Simulation summary

trigonal SrZn2Sb2 (P-3m1), at 4 GPa
functional: PBE
remark: doubtful
average DOS within approximately ±0.2 eV of the Fermi level: 0.038 states/eV per atom

cubic SrMg (Pm-3m), at 4 GPa
functional: LDA
average DOS within approximately ±0.2 eV of the Fermi level: 0.662 states/eV per atom
average band velocity magnitude at E_F: 5.191 10⁵ m/s

cubic MoAl2 (Fm-3m)
functional: PBEsol
average DOS within approximately ±0.2 eV of the Fermi level: 1.145 states/eV per atom
average band velocity magnitude at E_F: 3.629 10⁵ m/s
near-E_F spin polarization: -9.33 %

trigonal HfMoN2 (P-3m1)
functional: PBE
average DOS within approximately ±0.2 eV of the Fermi level: 0.286 states/eV per atom
average band velocity magnitude at E_F: 3.790 10⁵ m/s
G_VRH: 191.5 GPa
modulus of elasticity (Hill average): 470.3 GPa
C11: 469.9 GPa
C12: 152.3 GPa

monoclinic PdNiSi2 (P21), -1% biaxial strain in the (010) plane
functional: PBE
average DOS within approximately ±0.2 eV of the Fermi level: 0.303 states/eV per atom
strain energy: 0.656 meV/atom
mean in-plane stress (negative in compression): -0.971 GPa

dhcp aluminum, at 6 GPa
functional: rSCAN
average DOS within approximately ±0.2 eV of the Fermi level: 0.350 states/eV per atom
average band velocity magnitude at E_F: 13.62 10⁵ m/s

monoclinic Pd5Ge2Si3 (C2/m), at 4 GPa
functional: PBE
remark: doubtful: the average over energy may be far from the value at the Fermi level itself, and can even change the other way
average DOS within approximately ±0.2 eV of the Fermi level: 0.323 states/eV per atom

tetragonal WTiO4 (I-4m2), at 5 GPa
functional: PBE
average DOS within approximately ±0.2 eV of the Fermi level: 0.280 states/eV per atom

Pt2SnSi (Pmn21), +2% biaxial strain in the (001) plane, other dimensions held
functional: PBEsol
average DOS within approximately ±0.2 eV of the Fermi level: 0.302 states/eV per atom
mean in-plane stress (negative in compression): 6.346 GPa

hexagonal TaAl2 (P6222), at 16 GPa
functional: r²SCAN
average DOS within approximately ±0.2 eV of the Fermi level: 0.587 states/eV per atom

NaCl-type thulium antimonide
functional: PBEsol
average DOS within approximately ±0.2 eV of the Fermi level: 4.741 states/eV per atom
average band velocity magnitude at E_F: 0.844 10⁵ m/s
near-E_F spin polarization: -88.19 %
largest atomic spin magnetic moment: 1.442 Bohr magnetons

B11 TiCu, -1.6% uniaxial strain along [100]
functional: AM05
average DOS within approximately ±0.2 eV of the Fermi level: 0.625 states/eV per atom
average band velocity magnitude at E_F: 3.820 10⁵ m/s

delta-niobium mononitride
functional: revPBE
remark: doubtful: the cell's symmetry or starting geometry may have kept it from a lower structure
average DOS within approximately ±0.2 eV of the Fermi level: 0.506 states/eV per atom
average band velocity magnitude at E_F: 8.178 10⁵ m/s
G_VRH: 129.0 GPa
modulus of elasticity (Hill average): 338.2 GPa
C11: 627.6 GPa
C12: 133.3 GPa
observed: shear modulus = 165 GPa (Voigt average of elastic constants measured by neutron scattering), Young's modulus = 360 GPa (cubic, 298 K), C11 = 608 GPa (295 K, neutron scattering), C12 = 134 GPa (295 K, neutron scattering)

tetragonal Pt6GeAl (P4/mmm), at 1.5 GPa
functional: PBE
average DOS within approximately ±0.2 eV of the Fermi level: 0.465 states/eV per atom

cubic Laves phase ScAl2
functional: PBEsol
average DOS within approximately ±0.2 eV of the Fermi level: 0.615 states/eV per atom

bcc niobium metal
functional: r²SCAN
average DOS within approximately ±0.2 eV of the Fermi level: 1.447 states/eV per atom
average band velocity magnitude at E_F: 5.826 10⁵ m/s